[DFT-LDA] Cu2Ru3O8 (space group C2/m, monoclinic), (100) facet, thickness t = 14.1 Å: magnetization M = 0.08 Bohr magnetons per atom
[LDA (VWN)] Rh3Co7 (space group P-6m2, hexagonal): density of states within about 0.4 eV of the Fermi energy = 1.271 states/eV per atom, spin polarization P close to the Fermi level = -8.21 %, highest spin moment of any atom = 1.730 Bohr magnetons
[r²SCAN+rVV10] Ti2Fe (space group I4/mmm, tetragonal), (101) facet, thickness t = 8.4 Å: work function = 3.28 eV
[r2SCAN meta-GGA] WVS2Se2 (space group P3m1, trigonal): density of states within about 0.4 eV of the Fermi energy = 0.200 states/eV per atom, spin polarization P close to the Fermi level = -34.69 %, highest spin moment of any atom = 0.986 Bohr magnetons
[r2SCAN meta-GGA] Ca2Zn4In3Ga (space group P-4m2), neutral Ga-on-In antisite (5-fold site), 30-atom cell, from the pure elements: E_form = -0.23 eV
[r2SCAN meta-GGA] delafossite YCuO2 (space group R-3m, rhombohedral), Nb dopant on a Cu site (Nb_{Cu}), x_Nb = 25% (remark: doubtful: the cells may differ in a second way, such as a distortion that only some of them made, so their differences needn't come from the stated change): highest spin moment of any atom = 0.858 Bohr magnetons
[HSE06 hybrid DFT] PtAl3 (space group Cmcm, orthorhombic), neutral Al vacancy (V_{Al}) (3-fold site), Al-rich limit, 32-atom supercell (remark: doubtful: it includes the strain energy of another functional's geometry): E_form = 1.58 eV
[SCAN+rVV10] Ba2Pt2Al (space group R-3m, rhombohedral), (10-10) facet, thickness t = 7.5 Å: density of states within about 0.2 eV of the Fermi energy = 0.586 states/eV per atom
[optPBE-vdW] La3RhAl3Sn2 (space group P-62m, hexagonal), (10-10) facet, thickness t = 12.9 Å: density of states within about 0.2 eV of the Fermi energy = 0.609 states/eV per atom
[DFT (PBEsol)] MnP-type platinum silicide, (001) facet, thickness t = 8.9 Å: work function = 4.86 eV; vs measured: PtSi (Pnma): work function = 4.97 eV
[HSE06 hybrid DFT] RbIF (space group I4/mmm, tetragonal), (101) facet, thickness t = 8.1 Å (remark: doubtful: it includes the strain energy of another functional's geometry): E_surf = 0.12 J/m²
[r2SCAN meta-GGA] TlAgMnSnBr6 (space group R3): magnetization M = 0.50 Bohr magnetons per atom
[HSE06 hybrid DFT] FeIrPt6 (space group I4/mmm, tetragonal), (100) facet, thickness t = 9.6 Å: magnetization M = 0.72 Bohr magnetons per atom
[DFT (PBEsol)] MnGaSn, film, in (001) orientation,, thickness ~12 Å, Zn replacing the outermost Sn atoms: density of states within about 0.2 eV of the Fermi energy = 0.644 states/eV per atom, highest spin moment of any atom = 2.231 Bohr magnetons
[DFT (PBEsol)] HfNiAl (space group P-62m, hexagonal), Au dopant on a Ni site (Au_{Ni}) (6-fold site), 1 out of 9: density of states within about 0.4 eV of the Fermi energy = 0.471 states/eV per atom
[HSE06 hybrid DFT] AgHgSI (space group Pmma): formation energy = -0.35 eV per atom
[SOGGA] MgNi5 (space group Cmmm), (010) surface, 10.7 Å film: work function = 4.83 eV
[DD-r²SCANH] RbNbCl6 (space group R-3m), S substituting for Cl, 1 in 24: calculated gap between the highest occupied and lowest unoccupied levels = 2.865 eV, net spin magnetisation per cell = 1 Bohr magnetons, highest spin moment of any atom = 0.628 Bohr magnetons
[DD-RSH-CAM] NaPb2O6I (space group P21/c), Cl substituting for O (site 1 of 3), 1 in 24: calculated max. energy gap near EF = 2.841 eV, calculated gap between the highest occupied and lowest unoccupied levels = 2.841 eV, net spin magnetisation per cell = 1 Bohr magnetons, highest spin moment of any atom = 0.198 Bohr magnetons
[WC] rhombohedral LaAlO3 (space group R-3c), Ti substituting for La, 1 in 8: net spin magnetisation per cell = 1 Bohr magnetons, highest spin moment of any atom = 0.923 Bohr magnetons
[DFT (PBEsol)] L12 Pt3Ag, Sc dopant on an Ag site (Sc_{Ag}), 1 out of 8: ΔE_sub = -4.28 eV
[HISS] strontium orthostannate (Sr2SnO4) (space group Cmce, orthorhombic), (110) facet, thickness t = 5.2 Å: calculated direct band gap = 4.351 eV; vs measured: bulk Sr2SnO4 (Cmce): optical gap = 4.6 eV (roughly, at an unstated temperature, by optical absorption)
[r2SCAN meta-GGA] TiPtSO3 (space group Cm, monoclinic): calculated bandgap energy = 0.00 eV
[DFT (PBEsol)] Ba2HfMoO6 (space group Fm-3m, cubic), Cs dopant on a Ba site (Cs_{Ba}), 1 out of 8 (remark: doubtful): ΔE_sub = 2.20 eV
[DFT (PBEsol)] CrRh4 (space group I4/m): bulk modulus = 259 GPa
[optB86b-vdW] GaAl2As3 (space group Pmn21), (100) surface, 8.0 Å film: calculated direct band gap = 1.375 eV
[HSE06 hybrid DFT] Nb8C3N5 (space group Amm2, orthorhombic), B dopant on a C site (B_{C}) (site 2 of 3), 1 out of 6: density of states within about 0.4 eV of the Fermi energy = 0.376 states/eV per atom
[r²SCAN+D3(BJ)-ATM] HgZnSe2 (space group P-4m2, tetragonal): calculated max. energy gap near EF = 0.358 eV, calculated gap between the highest occupied and lowest unoccupied levels = 0.358 eV
[DFT (PBEsol)] Pb2STe (space group P-1, triclinic), Sn dopant on a Pb site (Sn_{Pb}) (next to 4 S and 2 Te), 1 out of 16: calculated max. energy gap near EF = 0.355 eV, calculated gap between the highest occupied and lowest unoccupied levels = 0.355 eV
[PET-OMat-S (machine-learned potential)] ZrHf2S (space group Cmcm, orthorhombic): formation energy = -0.74 eV per atom
[r2SCAN meta-GGA] chalcopyrite-ordered Ga2AsSb, (110) facet, thickness t = 8.4 Å: valence band maximum below the vacuum level = 4.96 eV
[DFT-LDA] RbSc5Te7Se (space group Cm, monoclinic): hole effective mass (harmonic mean over directions) = 0.225 m₀